DFT results

1. Cl1 I1 Zr1 in Cm: HSE06+D3(BJ) atomic volume 26.6 Å3/atom
2. Ag1 Cu2 Sn3 in R-3c: HSE06 atomic volume 20.4 Å3/atom
3. Ga3 V1 Zn3 in R-3m: LDA atomic volume 14.9 Å3/atom
4. SrCaPd2P2 in Pmm2: HISS atomic volume 21.0 Å3/atom
5. Mn2Pd6Ag in C2/m: r²SCAN (remark: not the ground state) atomic volume 15.2 Å3/atom
6. Ag2 Ga1 Mg2 Y2 in Cm: r²SCAN atomic volume 21.9 Å3/atom
7. Sc1 Si1 Sm1 in I4/mmm: r²SCAN atomic volume 25.0 Å3/atom [measured: volume = 23.48 Å³/atom (diffraction)]
8. As1 B2 P1 in I-42d: HSE06 atomic volume 12.5 Å3/atom
9. Al12 Si1 in Im-3: PET-OMat-S (machine-learned potential) atomic volume 16.9 Å3/atom
10. Cu2 Mo1 Pt3 in P4/mmm: SevenNet-0 (machine-learned potential) atomic volume 14.4 Å3/atom
11. InBiS2 in Cm: r²SCAN+rVV10+SOC atomic volume 26.4 Å3/atom
12. Mo2 Se6 Zr1 in P-31c: rev-vdW-DF2 atomic volume 21.4 Å3/atom
13. O1 Sb1 Se1 in C2: rVV10 atomic volume 21.7 Å3/atom
14. ordered LaSe1.75S0.25 in P1: HSE06 atomic volume 25.6 Å3/atom
15. Ag2 Ba1 Ge1 S3 Se1 in Cm: PBEsol atomic volume 23.5 Å3/atom
16. Cl2 K1 Tl1 in R3m: SevenNet-l3i5 (machine-learned potential) atomic volume 33.7 Å3/atom